DFT results

At the DFT (PBEsol) level, tetragonal B1 Co2 (space group I4/mcm) (at p = 8 GPa) shows a near-Fermi-level density of states (DOS, window half-width ≈ 0.2 eV) of 1.039 states/eV per atom, a spin polarisation in the vicinity of the Fermi level of -47.96 % and a largest local magnetic moment (spin contribution) of 0.882 μB. In the lab, B1 Co2 (tetragonal CuAl2-type, I4/mcm) at ambient pressure shows an ordered moment of 0.8 μB (for Co).

According to rSCAN, tetragonal Ru2 Sc3 Tl1 (space group P4/mmm) (lattice fixed to that of Sc₃Ru₂Al) has a near-Fermi-level density of states (DOS, window half-width ≈ 0.2 eV) of 0.393 states/eV per atom.